LDA predicts that Pb₃AsPO₈ (space group No. 160) (4 GPa) has a cell volume per atom of 12.9 A^3/atom.

PBE gives TiTa₂V₅C₄ (space group No. 156) a cell volume per atom of 12.1 A^3/atom.

PBE gives InGaO₃ (space group No. 194) (-1.6% isotropic strain within the (0001) plane) a cell volume per atom of 11.8 A^3/atom. In the lab, unstrained InGaO3 (P63/mmc) shows a volume of 11.42 Å³/atom (diffraction).

LAK gives SnGeS4 (space group Cmmm) a cell volume per atom of 22.4 A^3/atom.

r2SCAN+rVV10 gives SnMoS₄ (space group No. 10) a cell volume per atom of 20.9 A^3/atom.

PBEsol gives InIr (space group No. 221) a cell volume per atom of 16.6 A^3/atom.

PET-OMAD-S (machine-learned potential) predicts that RuVO4 (space group P21/c) (-2% biaxial strain in the (001) plane) has a cell volume per atom of 8.9 A^3/atom.

PBE+D3(BJ) predicts that NbWSe₂S₂ (space group No. 156) has a cell volume per atom of 19.2 A^3/atom.

PBEsol gives PtNi3GeSi3 (space group Pm) (-1.2% biaxial strain in the (010) plane) a cell volume per atom of 12.8 A^3/atom.

PET-MAD-S 1.6 (machine-learned potential) predicts that TaNbMoP3 (space group P3m1) (-1% biaxial strain in the (0001) plane) has a cell volume per atom of 15.1 A^3/atom.

PBE predicts that AgGaOSe (space group No. 6) has a cell volume per atom of 19.8 A^3/atom.

PBE+D3(BJ) gives W₂SSe₃ (space group No. 164) (1 GPa) a cell volume per atom of 18.8 A^3/atom.

PBE predicts that NbWCr₂N₂ (space group No. 129) (+0.75% isotropic strain within the (100) plane) has a cell volume per atom of 11.1 A^3/atom.

PBE predicts that inverse perovskite Sm₃InN (-0.75% axial strain in the [001] direction) has a cell volume per atom of 25.0 A^3/atom. In experiments on unstrained Sm3InN (Pm-3m), the volume is 23.64 Å³/atom (diffraction).

PBEsol gives vacancy-ordered double perovskite Rb₂TiCl₆ (space group No. 225) a cell volume per atom of 26.9 A^3/atom. When it is measured, the volume is 27.13 Å³/atom (diffraction).

rigid-ion Morse (force field) predicts that MgZn6O7 (space group Imm2) (+1% biaxial strain in the (001) plane) has a cell volume per atom of 11.8 A^3/atom.

LDA predicts that Pb₂HgTe₃ (space group No. 71) has a cell volume per atom of 30.2 A^3/atom.

optB88-vdW gives Sr₂ZrNbO₆ (space group No. 123) a cell volume per atom of 14.0 A^3/atom.

PET-OMAD-S (machine-learned potential) gives CaPbS2 (space group P4/mmm) a cell volume per atom of 24.2 A^3/atom.

LDA predicts that In₂ClI (space group No. 38) has a cell volume per atom of 30.4 A^3/atom.

PBE gives Hf2CoRu3Si4 (space group C222) a cell volume per atom of 15.0 A^3/atom.

PBE gives AuCuSi₄Sn₄ (space group No. 5) a cell volume per atom of 21.4 A^3/atom.

LDA gives GeSb₂Te₄ (space group No. 166) (+1% axial strain in the [11̄00] direction) a cell volume per atom of 28.8 A^3/atom.

PBE gives TaWCN (space group No. 156) a cell volume per atom of 13.0 A^3/atom.